Computed values

Compound & Symmetry & Functional & Cell volume per atom [Å3/atom] & experimental value \\
\hline
Lu2GeI2 & R-3m & r2SCAN+D4 & 31.2 & - \\
Nb1 Sb2 Ti5 & P-4m2 & r2SCAN+rVV10 & 17.8 & - \\
Tb3Al & P63/mmc & DFT-r2SCAN & 27.0 & - \\
Mn3SnGe2 & P6/mmm & DFT-r2SCAN & 17.1 & - \\
Ru2 S4 Si1 & Fd-3m & DFT-r2SCAN & 16.9 & - \\
I4 Sb1 & P-43m & r2SCAN+rVV10 & 42.8 & - \\
1T-platinum disulfide & - & rev-vdW-DF2 & 18.2 & volume 18.26 Å³/atom (diffraction) \\
Al1 Ga1 Sb2 & R3m & r2SCAN+rVV10 & 28.9 & - \\